RPBE run on Ga2PAs in R3m, keeping the In2PAs lattice finished: theoretical band gap = 0.0 eV; vs lab value: unstrained Ga2PAs (alloy, F-43m): band gap 2.0 eV (300 K)
optB88-vdW run on ZrSSe in P3m1 finished: lowest optical phonon at the zone centre (negative if imaginary) = 111.0 cm⁻¹
DFT (PBEsol) run on hafnium(IV) selenide, two-dimensional structure finished: lowest optical phonon at the zone centre (negative if imaginary) = 98.99 cm⁻¹
DFT (PBEsol) run on In4P3As in Amm2, +2% [001] uniaxial strain, lateral dimensions fixed finished: energy relative to the unstrained cell = 2.847 meV/atom, uniaxial stress, positive in tension = 1.764 GPa
DFT-LDA run on Pb2Sn4S3Se3 in Pm, -1.5% [001] uniaxial strain, lateral dimensions fixed finished: energy relative to the unstrained cell = 1.449 meV/atom, uniaxial stress, positive in tension = -1.317 GPa
DFT (PBE) run on Ba2TiMnO6 in P4/mmm, keeping the Sr2TiMnO6 lattice (remark: doubtful) finished: density of states within about 0.2 eV of the Fermi level = 0.081 states/eV per atom, spin polarisation near the Fermi level = 99.19 %
DFT (PBE) run on Ni5Co3Al8 in Pmmm finished: magnetic moment = 0.1 μB per atom
HSE06@PBE run on GeSi2N4 in Cc, -2.4% uniaxial strain along [010], other dimensions held finished: theoretical band gap = 5.0 eV
rev-vdW-DF2 run on carbon in Fd-3m finished: bulk modulus = 434 GPa; vs lab value: bulk modulus 442 GPa (cubic, 298 K)
PBE+D3(BJ) run on AuSbAsCl in P3m1, at 4 GPa finished: change in volume = -6.678 %
r2SCAN+rVV10 run on SnPtSSe3 in Pm finished: theoretical band gap = 0.4 eV
DFT (PBE) run on Ru2CoPtSi8 in R3m finished: density of states within about 0.4 eV of the Fermi level = 0.365 states/eV per atom
r2SCAN+rVV10 run on AuScSe2 in P3m1, +2.4% biaxial (11-20) strain at constant perpendicular cell length finished: theoretical band gap = 0.2 eV
r2SCAN meta-GGA run on PbHgSeTe in R3m (remark: doubtful) finished: density of states within about 0.2 eV of the Fermi level = 0.131 states/eV per atom
MACE-MPA-0 (machine-learned potential) run on BaSrHfTaO6 in F-43m finished: shear modulus (Hill average) = 75.16 GPa, Young's modulus (Hill average) = 194.1 GPa, elastic constant C11 = 290.3 GPa, elastic constant C12 = 87.02 GPa, elastic constant C44 = 61.32 GPa, Poisson's ratio (Hill average) = 0.291
DFT (PBEsol) run on Li2MnFeO4 in P2 (remark: doubtful: it includes the strain energy of another functional's geometry) finished: formation energy = -1.9 eV per atom